Computed values

According to GAM, Al2Co2GeSi in #74 has a net spin moment of 0.0 μB/atom.
At the HSE12 level, Hf2MnRu in Fm-3m (on the lattice of Ta2MnRu) shows a net spin moment of 0.0 μB/atom.
According to rev-vdW-DF2, Pt5V in #65 has a net spin moment of 0.1 μB/atom.
According to DFT (LDA), L21 Co2GaTa has a net spin moment of 0.4 μB/atom.
At the LDA+U level, Ag4EuMg2Sr5 in #139 shows a net spin moment of 0.6 μB/atom.
At the EV93 level, θ-manganese mononitride (under uniaxial strain of +1.5% in the [110] direction) shows a net spin moment of 0.0 μB/atom.
At the DFT-HSE06 level, Mg4O5V in #87 (remark: not the ground state) shows a net spin moment of 0.3 μB/atom.
At the BEEF-vdW level, Co3CdN in Pm-3m shows a net spin moment of 0.7 μB/atom.
According to SCAN+rVV10, MnAu2 in I4/mmm has a net spin moment of 1.4 μB/atom. In the lab, it shows a saturation moment per atom of 1.16 μB (in a saturating field, field-induced ferromagnetic state, above 20 kOe).
According to optB88-vdW, CaAuMnSi2 in I-4m2 has a net spin moment of 0.7 μB/atom.
According to EV93, HfS3Se3V2 in #156 has a net spin moment of 0.2 μB/atom.
At the r2SCAN+rVV10 level, MoNi2 in #227 (constrained to the NbNi2 lattice) shows a net spin moment of 0.6 μB/atom.
At the DFT-PBEsol level, MoO6TiV2 in #146 ((11-20) biaxial strain, ε = -1.2%) shows a net spin moment of 0.2 μB/atom.
According to DFT-HSE06, CrGa2S4 in #164 ((0001) biaxial strain, ε = +0.75%) has a net spin moment of 0.6 μB/atom.
At the DFT-r2SCAN level, γ′-Ni3Al in Pm-3m (+1.6% biaxial strain in the (001) plane) shows a net spin moment of 0.2 μB/atom. When unstrained Ni3Al (L12, Pm-3m) is measured, the saturation moment per atom is 0.0575 μB.
At the LAK level, antiperovskite tetracobalt nitride shows a net spin moment of 1.4 μB/atom.
According to DFT-HSE06, Cl4Co4OS3 in #156 (constrained to the Ir4S3OCl4 lattice) has a net spin moment of 0.0 μB/atom.
At the TM level, HfN3RuV in #44 (constrained to the HfTiVN3 lattice) shows a net spin moment of 0.2 μB/atom.
At the DFT-HSE06 level, Fe2Mg3MnPt6 in #65 (remark: not the ground state; doubtful: the run may have ended in a false, metastable or unconverged electronic or spin state) shows a net spin moment of 1.0 μB/atom.
At the PBEsol+SOC level, PrMnSi in P4/nmm (remark: doubtful) shows a net spin moment of 0.1 μB/atom.
According to DFT-HSE06, anti-ThCr2Si2-type BiEr2O2 has a net spin moment of 1.2 μB/atom.
At the PBEsol+U level, paramontroseite VO2 in Pnma (-2.4% biaxial strain in the (010) plane) shows a net spin moment of 0.3 μB/atom.
At the mBEEF level, As6C6Mn2Ru in #162 shows a net spin moment of 0.7 μB/atom.
According to TM, AlCu2Mn in #225 (constrained to the MnNi2Al lattice) has a net spin moment of 0.9 μB/atom. In experiments on unstrained AlCu2Mn (L2_1 (Heusler), Fm-3m), the saturation moment per atom is 1 μB (approximate, per Mn atom, fully ordered, extrapolated to 0 K).
According to r2SCAN+rVV10, Ta4Nb4CoRu in Cmmm has a net spin moment of 0.1 μB/atom.
At the mBEEF level, FeNbPdPt in #119 (constrained to the VFePtPd lattice) shows a net spin moment of 0.5 μB/atom.
According to r2SCAN+rVV10, FePtRhV in #47 (under uniaxial strain of +1% in the [001] direction) (remark: doubtful) has a net spin moment of 0.4 μB/atom.
According to DFT-PBEsol, Al3GaMn2Ti2 in #107 has a net spin moment of 0.6 μB/atom.
According to HISS, D03 Fe3Ge (remark: doubtful: the run may have ended in a false, metastable or unconverged electronic or spin state) has a net spin moment of 2.2 μB/atom. As measured, it has a saturation moment per atom of 1.323 μB (saturation magnetisation).
At the DFT-r2SCAN level, B2 MnNi (+4.5% axial strain along [111] at fixed cross-section) shows a net spin moment of 2.4 μB/atom.
According to TPSS, MnV4W in #216 has a net spin moment of 0.3 μB/atom.
According to DFT-HSE06, CoPdNi4 in P3m1 (+2.4% uniaxial strain along [11-20], other dimensions held) (remark: doubtful: the cell isn't fully relaxed) has a net spin moment of 1.0 μB/atom.